First-principles data

Crystal, Symmetry, System, Functional, Remark, Result, measured
RhMn₂Ge, P4/mmm, -, GGA-PBEsol, without LO-TO splitting, highest zone-center phonon frequency 289 cm⁻¹, -
NbFr₂SeBr₅, I4mm, -, r2SCAN+D3(BJ)-ATM, -, theoretical smallest direct gap 1.648 eV, -
BiLiSr, P6₃/mmc, -, SCAN, -, hole mass (harmonic mean over directions) 0.128 m_e, -
TiCu₃S₂Te₂, Cmm2, -, r²SCAN, -, volume 22.7 Å³ per atom, -
CuHg₅, P4/mmm, -, rVV10, doubtful: it includes the strain energy of another functional's geometry, formation energy 0.15 eV per atom, -
TaVAu10, Imm2, -, r²SCAN, not the ground state; doubtful, volume 17.3 Å³ per atom, -
SnCu₂La₂, Immm, -, HSE, -, lowest optical phonon at the zone centre (negative if imaginary) 76.99 cm⁻¹, -
Ge₂Sn₂TeSSe₂, Cm, -, SevenNet-0 (machine-learned potential), doubtful: it relaxed to a cell whose proportions differ from the given one's by over 8%, volume 27.8 Å³ per atom, -
Li₄Ge₄As₃P, R3m, -, r²SCAN, doubtful: the cell and its end members may not have kept one structure, energy of mixing from LiGeP and LiGeAs in the R3m structure 3.073 meV/atom, -
AlBN₂, Pmc2₁, -3.6% biaxial strain in the (100) plane, r²SCAN, -, longest distance from B to its first shell of neighbours 1.685 Å; strain normal to the (100) plane 2.182 %, -
Ba₂NF, R-3m, -, r2SCAN+D4, doubtful, mean electronic relative permittivity 4.834; long-wavelength refractive index (mean over directions) 2.199, -
ordered Zn₀.₅Cd₀.₅Cl₂, P222₁, -, r²SCAN, -, mean electron effective mass 0.49 electron masses, -
CuFr₅O₂Po, P4/mmm, +1% uniaxial strain along [110], r²SCAN, -, volume 41.0 Å³ per atom, -
CoBiSe, Pmn21, on the lattice of CoBiTe, GGA-PBEsol, -, theoretical band gap 0.00 eV, -
AuV₄C₂S, P-6m2, -, MACE-MPA-0 (machine-learned potential), -, formation energy -0.59 eV per atom, -
MgCaLi₂BrCl₅, P1, -, optB88-vdW, doubtful, hole mass (harmonic mean over directions) 1.951 m_e, -
Sn₂Ag, Fm-3m, -0.8% biaxial strain in the (111) plane, MS-B86bl, doubtful, density of states within about 0.2 eV of the Fermi level 0.498 states/eV per atom; mean Fermi velocity 10.46 10⁵ m/s, -
dicalcium silicide, Fm-3m, -, HSE, -, theoretical smallest direct gap 1.070 eV, Ca2Si (Pnma): band gap = 0.9 eV (298 K)
wurtzite magnesium telluride, -, +1.5% biaxial strain in the (0001) plane, rMGGAC, -, theoretical band gap 3.88 eV, "unstrained MgTe (β, wurtzite, P63mc): band gap = 3.49 eV (direct)"
Sn₃SSe₅, R3, -, evGW0@r2SCAN, -, theoretical smallest direct gap 1.721 eV, "Sn3SSe5 (alloy, P-3m1): optical gap = 1.41 eV (300 K, piezoreflectance)"
GaYSe₃, P3m1, -, r2SCAN+rVV10, doubtful: it includes the strain energy of another functional's geometry, formation energy -1.38 eV per atom, -
Hg₄BeSe₅, I-4, +2% biaxial strain in the (001) plane, GGA-PBEsol, -, volume 26.1 Å³ per atom, -
ZnPt₂Sc, I4/mmm, -, GGA-PBEsol, -, elastic constant C13 146.6 GPa; elastic constant C33 250.5 GPa; elastic constant C44 87.85 GPa; Poisson's ratio (Hill average) 0.325; longitudinal speed of sound in a polycrystal 4.487 km/s; transverse speed of sound in a polycrystal 2.283 km/s, -
Al₃Co₄Si, Im-3m, -, GGA-PBEsol, -, net magnetic moment 0.16 μB per atom, -
ZnTi₂Ge₃, Amm2, +2% biaxial strain in the (100) plane, PET-OMAD-S (machine-learned potential), -, "energy relative to the unstrained cell 6.511 meV/atom; mean in-plane stress, positive in tension 3.251 GPa", -
AuAg2Sn, I-4m2, -, r²SCAN, -, volume 18.9 Å³ per atom, -
Ga2AlP2As, P-3m1, -, PBEsol+SOC, -, density of states within about 0.2 eV of the Fermi level 0.424 states/eV per atom, -
NbW₂VSi₈, P4/mmm, -, PET-OMat-S (machine-learned potential), -, formation energy -0.38 eV per atom, -
ZnLiNO₄, I-4, -, AM05, -, mean electron effective mass 0.57 electron masses, -
sulfur dioxide, Fdd2, -, GGA-PBEsol, without LO-TO splitting, highest zone-center phonon frequency 1235 cm⁻¹, SO2 (Aea2): highest zone-centre phonon = 1322 cm⁻¹ (infrared absorption)
WMo2Mn, F-43m, -, r²SCAN, -, lattice constant a 6.139 Å; density 12.37 g/cm³; mean distance to the nearest neighbour 2.658 Å, -
GaAg₂BaS₄, I-42m, -, GGA-PBEsol, -, volume 22.1 Å³ per atom, -